Computed values

monoclinic Ga7Cd16BiAg8S32 in #8 by r²SCANh → energy of formation -0.72 eV per atom
double perovskite WCaSr2O6 in #14 by DFT-r2SCAN → volume 13.9 Å³ per atom [expt.: volume = 13.84 Å³/atom (293 K, diffraction)]
Co2PdNb4Se12 in C2/m by r²SCAN+rVV10 → net moment 0.00 μB per atom
cubic NiV6Si in #200 by DFT-r2SCAN → shear modulus 101 GPa, Young's modulus 260 GPa
monoclinic Be2Ge2As3P in #5, Zr_Ge center by the study of a defect in HSE06 (with r²SCAN's lattice and size correction) → defect's acceptor level by HSE06, above the valence-band top 1.32 eV, defect's deepest level by HSE06, from the nearer band edge 0.00 eV
6H-TiBaO3 by DFT-r2SCAN (remark: with most of the surface rearranged) → elongation of the equilibrium shape 1, flatness of the equilibrium shape 1.06, mean surface energy of the equilibrium shape 1.06 J/m², formation energy of a 5 nm particle -3.282 eV per atom
tetragonal ZrNd4N5 in #79, V_N^{×} center, N-rich by DFT-r2SCAN → defect formation energy 3.48 eV
orthorhombic ZnCa2As2 in #36 by DFT-r2SCAN → density 4.14 g/cm³, energy above competing phases -69 meV/atom, cohesive energy 3.44 eV/atom
cubic Al12W in #204 by revTPSS → calculated band gap 0.00 eV
tetragonal HoTl9Te6 in #87 by DFT-HSE06 (remark: 4f levels left out) → calculated band gap 0.76 eV
Cu5Al in P-62m by DFT-r2SCAN → energy of formation -0.14 eV per atom
Bi2Si3O9 in P63/m by DFT-r2SCAN → electronic permittivity by r2SCAN 3.44